Computed values

We ran DFT-r2SCAN on tetragonal MgZrPd2 [P4/mmm, #123] (remark: doubtful) and found that its modulus of elasticity (Hill average) is 48.98 GPa.
When tetragonal HfTiAg3 [P4mm, #99] is calculated with DFT-PBEsol, the atomic volume is 17 Å3/atom.
We ran PET-OMat-S (machine-learned potential) on Hf2CN [I41/amd] and found that its atomic volume is 12 Å3/atom.
When monoclinic BaSrHfS4 [P2_1/m, #11] is calculated with DFT-HSE06, the computed VBM–CBM gap is 3.4 eV.
When triclinic SrLa2Al2Ge4 [P1, #1] (Cm atomic arrangement) is calculated with DFT-r2SCAN, the unit-cell edge length a is 4.275 angstrom, the lattice parameter b is 6.328 angstrom, the c is 8.904 angstrom, the mass density is 5.571 g/cm^3 and the average distance from each atom to its closest neighbor is 2.730 angstrom.
When rhombohedral LiPrS2 [R-3m, #166] is calculated with MACE-MPA-0 (machine-learned potential), the bulk modulus B0 is 43 GPa.
When hexagonal ZrMn6GaPb5 [P-6m2, #187] is calculated with PBEsol+DMFT (remark: not the ground state), the highest long-lived on-site d-electron moment in the paramagnetic (PM) phase is 3.488 μB and the max. instantaneous d moment is 3.647 μB.
We ran SCAN+rVV10 on tetragonal Ga2TeSe4 [I4/m, #87] (uniaxially strained by -1% along [001]) and found that its harmonic mean of the directional hole effective masses is 0.870 m0, its energy relative to the unstrained structure is 0.684 meV/atom and its stress along the uniaxial loading direction (positive for tension) is -0.962 GPa.
We ran PET-OMat-S (machine-learned potential) on trigonal Ir7Fe2 [P-31m, #162] (remark: not the ground state) and found that its Hill-averaged shear modulus GH is 170.8 GPa, its modulus of elasticity (Hill average) is 348.6 GPa, its elastic stiffness c11 is 367.6 GPa, its elastic stiffness c12 is -8.26 GPa, its elastic stiffness c13 is -13.94 GPa and its elastic stiffness c33 is 430.2 GPa.
Measurements on As2S3 (amorphous) at ambient pressure find a refractive index of 2.4 (at 2000 nm). We ran HSE06+D3(BJ) on anorpiment (As2S3) [P-1] (at 1 GPa) and found that its strong-absorption onset (α = 10 μm⁻¹) is 3.230 eV, its reflectivity at 589 nm is 23.14 %, its refractive index at 589 nm is 2.854, its extinction coefficient at 589 nm is 0.000, its refractive index at 193 nm is 2.371 and its extinction coefficient at 193 nm is 2.021.
When unstrained WB (I41/amd) is measured, the volume is 10.27 Å³/atom (diffraction). We ran AM05 on MoB-type WB (uniaxially strained by +4.5% along [100]) and found that its atomic volume is 10 Å3/atom.
We ran DFT-r2SCAN on Sc2V2O7 [C2/m] (spins ferromagnetic) and found that its largest single-site spin moment (m_max) is 1.030 μB.
When tetragonal ZrPt4Au4 [I4/mmm, #139] (+2.25% [100]/[001] shear strain) is calculated with DFT-r2SCAN, the average distance from each atom to its closest neighbor is 2.826 angstrom, the distance from gold to the closest atom in its first coordination shell is 2.838 angstrom and the largest Au–ligand distance in the first coordination shell is 2.915 angstrom.
When trigonal Hf4TiS5Se5 [P3m1, #156] (+2% biaxial (0001) strain at constant perpendicular cell length) is calculated with optB88-vdW, the computed Eg (direct) is 0.198 eV.
When orthorhombic PuRu2Si2 [Fmmm, #69] is calculated with DFT-PBEsol (remark: not the ground state), the magnetic moment is 0.0 Bohr magnetons per atom.
When orthorhombic NbMoB2 [Amm2, #38] is calculated with DFT-r2SCAN, the D(E) averaged from about 0.2 eV below to about 0.2 eV above EF is 0.374 states/eV per atom and the mean Fermi velocity ⟨vF⟩ is 5.701 10⁵ m/s.
We ran DFT-PBEsol on monoclinic Sn3SSeTe [C2/m, #12] (ordered, space group C2, 57% unlike pairs) (remark: doubtful: it relaxed to a cell whose proportions differ from the given one's by over 8%) and found that its E_form is -0.4 eV atom⁻¹.
When monoclinic Co2Pt3 [C2/m, #12] is calculated with DFT-r2SCAN (remark: doubtful: it includes the strain energy of another functional's geometry), the E_form is -0.1 eV atom⁻¹.
When Pb2BeSnTe4 [P2/m] is calculated with DFT-PBEsol, the atomic volume is 29 Å3/atom.
When orthorhombic CuGeO3 (+4.5% [001]/[100] shear strain) is calculated with r2SCAN+D3(BJ), the average distance from each atom to its closest neighbor is 1.792 angstrom, the distance from copper to the closest atom in its first coordination shell is 1.931 angstrom and the largest Cu–ligand distance in the first coordination shell is 1.942 angstrom.
When cubic Cs2IrF6 [Fm-3m, #225] (under biaxial strain of +1% in the (111) plane) is calculated with DFT-r2SCAN, the unit-cell edge length a is 9.042 angstrom, the mass density is 5.140 g/cm^3, the average distance from each atom to its closest neighbor is 2.233 angstrom, the distance from cesium to the closest atom in its first coordination shell is 3.190 angstrom, the largest Cs–ligand distance in the first coordination shell is 3.231 angstrom and the strain along the (111) plane normal is -0.954 %.
We ran CAM-B3LYP on orthorhombic Sn2Cd2S3Se [Pmm2, #25] (at the lattice parameters of Pb2Cd2S3Se) and found that its strong-absorption onset (α = 10 μm⁻¹) is 4.427 eV, its reflectivity at 589 nm is 15.71 %, its refractive index at 589 nm is 2.313, its extinction coefficient at 589 nm is 0.000, its refractive index at 193 nm is 2.856 and its extinction coefficient at 193 nm is 0.812.
When orthorhombic Sr4As2ClBr [Imma, #74] is calculated with PET-MAD-S 1.6+D3(BJ) (machine-learned potential), the E_form is -1.9 eV atom⁻¹.
We ran DFT-PBEsol on monoclinic AuCuO [P2_1/m, #11] (+1% biaxial (100) strain at constant perpendicular cell length) and found that its average in-plane normal stress (+ tensile, − compressive) is 2.331 GPa.
When PdCu [R-3m] (at 3 GPa) is calculated with DFT-PBEsol, the reflectivity at 589 nm is 66.47 %, the refractive index at 589 nm is 2.096, the extinction coefficient at 589 nm is 3.927, the refractive index at 193 nm is 1.139 and the extinction coefficient at 193 nm is 1.668.
When tetragonal Al4AsSb3 [I-42m, #121] is calculated with vdW-DF-C09, the bulk modulus B0 is 58 GPa.
We ran N12-SX on cubic Ba2UMnS6 [Fm-3m, #225] and found that its computed VBM–CBM gap is 1.5 eV.
When orthorhombic B6NP5 [Pmm2, #25] is calculated with DFT-r2SCAN, the computed VBM–CBM gap is 1.1 eV.
When hexagonal GdCdGa [P6_3/mmc, #194] (at the lattice parameters of GdZnGa) is calculated with DFT-PBEsol, the D(E) averaged from about 0.2 eV below to about 0.2 eV above EF is 0.484 states/eV per atom, the spin polarization near EF is -10.07 % and the largest single-site spin moment (m_max) is 6.874 μB.
When hexagonal Ti2Co3Si [P6_3/mmc, #194] is calculated with MACE-MPA-0 (machine-learned potential), the bulk modulus B0 is 202 GPa.
We ran DFT-HSE06 on rhombohedral Sc3Ga2Al2N7 [R3m, #160] and found that its E_form is -1.2 eV atom⁻¹.
When monoclinic Pt2PN3 [P2_1, #4] is calculated with DFT-PBEsol (remark: doubtful: the gap is so narrow that the bands may be inverted), the harmonic mean of the directional hole effective masses is 0.290 m0.